Ba2BiO4 (space group Cmce) | DFT (r2SCAN) | density: 7.06 g/cm³ | energy above competing phases: 2 meV/atom | cohesive energy: 4.76 eV/atom | states at Fermi level: 0.12 per eV per atom
LiLaOTe (space group P4/nmm) | r2SCAN+rVV10 | net moment: 0.00 μB per atom
SnNiF4 (space group Fdd2) | r2SCAN+U | volume: 14.0 Å³ per atom
WNa2F6 (space group I4/mmm) | DFT (r2SCAN) | energy of formation: -2.67 eV per atom
Cu4NaSe4 (space group P4/mmm) | r2SCAN+rVV10 | energy of formation: -0.33 eV per atom
V2O3F (space group Pc), element: V | PBEsol+U+V | mean U by linear response: 6.53 eV | mean V to the ligands by linear response: 1.31 eV | d share of the valence-band top by PBEsol+U+V: 32 %
MnPdF6 (space group R-3) | DFT (r2SCAN) | volume: 12.2 Å³ per atom
Rh2ScLi (space group Fm-3m) | DFT-PBE | net moment: 0.00 μB per atom
Cu2NaS2 (space group P-3m1) | isotropic Eliashberg theory in PBEsol | superconducting temperature by isotropic Eliashberg theory: 0.0 K
MnRbTe2 (space group I-4m2) | r2SCAN+rVV10 | bulk modulus: 25 GPa
Pb2OsO5 (space group C2/c) | a learned potential, on a structure that the potential relaxed and DFT didn't | volume by a learned potential, on a structure that it relaxed and DFT didn't: 13.57 Å³ per atom | formation energy by a learned potential, on a structure that it relaxed and DFT didn't: -1.077 eV per atom | energy above rivals by a learned potential, on a structure that it relaxed and DFT didn't: 17 meV per atom
OsSi3P3H (space group Cmc21) | hybrid DFT (HSE06) | calculated least direct gap: 2.60 eV
BaLa2CoO5 (space group I4/mcm) | DFT (r2SCAN) | density: 6.67 g/cm³ | energy above competing phases: -9 meV/atom | cohesive energy: 6.16 eV/atom
MgGd2Ge2 (space group P4/mbm), element: H | DFT (r2SCAN) | calculated band gap once filled with H: 0.00 eV
AlAuZr (space group F-43m) | hybrid DFT (HSE06) | calculated least direct gap: 0.86 eV
Fe3Ca2O7 (space group P-1) | DFT (r2SCAN) | volume: 10.6 Å³ per atom
Be4Ni5Mo (space group P4/mmm) | DFT (r2SCAN) | net moment: 0.00 μB per atom
La6Sb4Te7 (space group Pmm2) | DFT (r2SCAN) | density: 6.46 g/cm³ | energy above competing phases: 37 meV/atom | cohesive energy: 4.49 eV/atom
Sc2FeO5H (space group P-3m1) | r2SCAN+rVV10 | density: 3.93 g/cm³ | energy above competing phases: 57 meV/atom | cohesive energy: 6.11 eV/atom
FeMnGe (space group Pnma) | DFT (r2SCAN) | density: 7.62 g/cm³ | energy above competing phases: -11 meV/atom | cohesive energy: 4.08 eV/atom | states at Fermi level: 0.31 per eV per atom
metaboric acid (HBO2) (space group Cc) | DFT (r2SCAN) | volume: 6.9 Å³ per atom [measured: HBO2 (P21/c): volume = 8.79 Å³/atom (183 K, diffraction)]
CuSiO3 (space group Pmma) | vdW-DF3-opt2 | density: 3.99 g/cm³ | energy above competing phases: 83 meV/atom
half-Heusler MnLiAs | DFT (r2SCAN) | net moment: 0.00 μB per atom
Hf2NiS (space group P63/mmc) | DFT (r2SCAN) | energy of formation: -0.92 eV per atom
VOsMn2O6 (space group P1) | r2SCAN+U | volume: 11.0 Å³ per atom
AuSiAs (space group Cc) | r2SCAN+rVV10 | density: 8.21 g/cm³ | cohesive energy: 3.84 eV/atom | states at Fermi level: 0.088 per eV per atom
Al4Pd3Ni (space group Im-3m) | DFT-PBE | net moment: 0.00 μB per atom
NbRhO4 (space group Imma) | DFT (r2SCAN) | density: 6.58 g/cm³ | cohesive energy: 5.92 eV/atom
Cu2KF6 (space group Ima2) | DFT (r2SCAN) | net moment: 0.00 μB per atom
AlCdBa2Si2 (space group Pmm2) | DFT (r2SCAN) | volume: 29.0 Å³ per atom
Mg(OH)2·H2O (space group P1) | r2SCAN+rVV10 | energy of formation: -1.57 eV per atom
FePbO3 (space group Pm-3m) | DFT (r2SCAN) (remark: the magnetic order is undecided) | net moment: 0.80 μB per atom